{"formula": "InGaCdO4", "sg": "R3m", "case": "+4.5% shear strain between [1-100] and [11-20]", "xc": "GGA-PBE", "remark": "doubtful: differences from other cells or methods may come from unequal k-meshes, smearings or other settings", "average electron effective mass [m0]": 0.13}
{"formula": "PtHfSe₄", "sg": "#10", "case": "-2.4% biaxial strain in the (100) plane", "xc": "SevenNet-0+D3(BJ) (machine-learned potential)", "energy relative to the unstrained structure [meV atom⁻¹]": 6.174, "average of the two in-plane principal stresses (tension taken as positive) [GPa]": -1.821}
{"formula": "Li₂Si₂O₅", "sg": "#37", "case": "+3% biaxial strain in the (001) plane, other dimensions held", "xc": "GGA-PBEsol", "computed VBM–CBM gap [eV]": 4.99}
{"formula": "TiYO₂S", "sg": "#123", "xc": "GGA-PBE", "density of states within about 0.2 eV of the Fermi energy [states/eV per atom]": 0.335}
{"formula": "Zr₂GeSiO₈", "sg": "#115", "case": "-1.5% biaxial strain in the (100) plane", "xc": "rigid-ion Morse (force field)", "energy relative to the unstrained structure [meV atom⁻¹]": 3.676, "average of the two in-plane principal stresses (tension taken as positive) [GPa]": -1.501}
{"formula": "6H-SiC", "case": "started as P63mc", "xc": "PET-OMat-S (machine-learned potential)", "ΔE relative to P3m1 [meV atom⁻¹]": 1.29}
{"formula": "MoP₂", "sg": "#12", "xc": "GGA-PBE", "lattice parameter a [angstrom]": 8.518, "lattice constant b [angstrom]": 3.167, "c-axis lattice parameter [angstrom]": 7.515, "theoretical density [g cm⁻³]": 5.927, "average nearest-neighbor distance [angstrom]": 2.402, "angle between the a and c axes of the conventional cell [deg]": 119.2, "experiment": "c = 7.472 Å (X-ray diffraction, on the paper's own axes)"}
{"formula": "Sn₂Ge₅S₇", "sg": "#12", "xc": "PET-OMAD-S (machine-learned potential)", "mean atomic volume [Å³/atom]": 20.5}
{"formula": "ZrAs", "sg": "#225", "xc": "GGA-PBE", "mean atomic volume [Å³/atom]": 20.4, "experiment": "ZrAs (P63/mmc): volume = 20.16 Å³/atom (diffraction)"}
{"formula": "Ti₃HfSi₄", "sg": "#47", "case": "at 7.5 GPa", "xc": "SCAN", "mean atomic volume [Å³/atom]": 14.4}
{"formula": "MoSi2-type CuHf₂", "sg": "#139", "xc": "PET-OMat-S (machine-learned potential)", "formation energy [eV atom⁻¹]": -0.16}
{"formula": "In₄Sb₃P", "sg": "#215", "xc": "GGA-PBE", "theoretical density [g cm⁻³]": 5.260, "average nearest-neighbor distance [angstrom]": 2.727, "lattice parameter a [angstrom]": 6.464, "average nearest-neighbor distance at the 4-coordinate P site [angstrom]": 2.652}
{"formula": "ThCr2Si2-type Co₂BaAs₂", "sg": "#139", "xc": "r²SCAN", "theoretical density [g cm⁻³]": 6.840, "average nearest-neighbor distance [angstrom]": 2.529, "lattice parameter a [angstrom]": 3.979, "c-axis lattice parameter [angstrom]": 12.42, "average nearest-neighbor distance at the 20-coordinate Ba site [angstrom]": 3.637, "experiment": "a = 3.958, c = 12.67 Å (ThCr2Si2-type tetragonal, x-ray diffraction)"}
{"formula": "fresnoite (TiBa₂Si₂O₈)", "xc": "DFT-LDA", "lattice parameter a [angstrom]": 8.482, "c-axis lattice parameter [angstrom]": 5.129, "theoretical density [g cm⁻³]": 4.561, "average nearest-neighbor distance [angstrom]": 1.785, "experiment": "a = 8.518, c = 5.211 Å (fresnoite, single crystal, X-ray diffraction), density = 4.45 g/cm³ (fresnoite, single crystal, calculated from X-ray cell, X-ray density)"}
{"formula": "PbBeF₄", "sg": "#62", "xc": "LAK", "remark": "doubtful: it includes the strain energy of another functional's geometry", "formation energy [eV atom⁻¹]": -3.15}
{"formula": "NbMn₃Ag₂O₈", "sg": "#12", "xc": "r²SCAN", "net magnetic moment μ [Bohr magnetons per atom]": 0.29}